First-principles data

* beryllium carbide (Be2C) (space group Fm-3m): revPBE+D3 bulk modulus 220 GPa
* perovskite potassium trifluorozincate: DFT-r2SCAN bulk modulus 85 GPa [experiment: bulk modulus = 77.6 GPa (from measured elastic constants)]
* Sn4Ni3 (space group C2/m): HSE06+D3 bulk modulus 131 GPa
* perovskite sodium manganese trifluoride: HSEsol bulk modulus 68 GPa
* europium hexaboride (EuB6) (space group Pm-3m): DFT-PBE bulk modulus 153 GPa [experiment: bulk modulus = 139 GPa (powder, 295 K, synchrotron X-ray diffraction to 30 GPa in neon)]
* B2 MgY: vdW-DF2 bulk modulus 40 GPa [experiment: bulk modulus = 42 GPa (Voigt average from measured stiffnesses)]
* ilmenite magnesium metatitanate: DFT-r2SCAN bulk modulus 179 GPa [experiment: bulk modulus = 161 GPa (single crystal, high-pressure single-crystal X-ray diffraction)]
* cubic barium tin oxide (space group Pm-3m): vdW-DF-cx bulk modulus 150 GPa [experiment: bulk modulus = 146 GPa (cubic, ceramic)]
* matlockite-type lead bromofluoride: DFT-PBE bulk modulus 14 GPa
* bct indium: vdW-DF3-opt2 bulk modulus 39 GPa [experiment: bulk modulus = 39.3 GPa (298 K)]
* A-type lanthana: AM05 bulk modulus 119 GPa [experiment: bulk modulus = 113 GPa (A-type hexagonal)]
* cubic STO: BEEF-vdW bulk modulus 163 GPa [experiment: bulk modulus = 174.1 GPa (adiabatic)]
* hcp dysprosium: revTPSS bulk modulus 42 GPa [experiment: bulk modulus = 39 GPa (isothermal)]
* rutile manganese difluoride: vdW-DF-cx bulk modulus 89 GPa [experiment: bulk modulus = 88.47 GPa (rutile, 300 K, isothermal, Hill average of single-crystal constants, pulse ultrasonic)]
* lutetium manganite (LuMnO3) (space group P6_3cm): revPBE bulk modulus 149 GPa
* titanite-type CaSi2O5: PBE, Reuss's bound, as under hydrostatic pressure bulk modulus 155 GPa [experiment: bulk modulus = 178.2 GPa (titanite A2/a, isothermal, A2/a phase stable above about 0.2 GPa, K' fixed at 4, high-pressure X-ray diffraction)]